tetragonal ZnCu₂SnO₄ (P4mm), pressure: 3 GPa
functional: rev-vdW-DF2
a-axis length: 3.830 Å
c: 6.953 Å
calculated density: 6.108 g/cm³
mean nearest-neighbour distance: 1.993 Å
shortest Cu–X distance (X in the first shell): 1.937 Å
longest Cu–X distance (X = first-shell neighbor): 1.945 Å

alpha-Ga₂O₃ (R3̄c), (0001) biaxial strain, ε = -0.5%
functional: DFT (PBE)
a-axis length: 5.040 Å
c: 13.69 Å
calculated density: 6.199 g/cm³
mean nearest-neighbour distance: 1.949 Å
shortest O–X distance (X in the first shell): 1.949 Å
longest O–X distance (X = first-shell neighbor): 2.104 Å
observed: unstrained Ga2O3 (R-3c): a = 4.982, c = 13.433 Å (powder); unstrained Ga2O3 (α, R-3c): density 6.44 g/cm³ (X-ray density)

cubic CsHgBr₃ (Pm3̄m), pressure: 0.5 GPa
functional: DFT (PBE)
a-axis length: 5.644 Å
calculated density: 5.295 g/cm³
mean nearest-neighbour distance: 3.056 Å
mean distance between the mercury site and the 6 closest atoms: 2.822 Å
observed: CsHgBr3 (perovskite, Pm-3m) at ambient pressure: a = 5.77 Å

WMo₂S₆, atomically thin sheet
functional: DFT (PBEsol)
a-axis length: 3.142 Å
b-axis lattice constant: 16.33 Å
mean nearest-neighbour distance: 2.392 Å
thickness between the outermost atoms: 3.127 Å
shortest Mo–X distance (X in the first shell): 2.390 Å
longest Mo–X distance (X = first-shell neighbor): 2.400 Å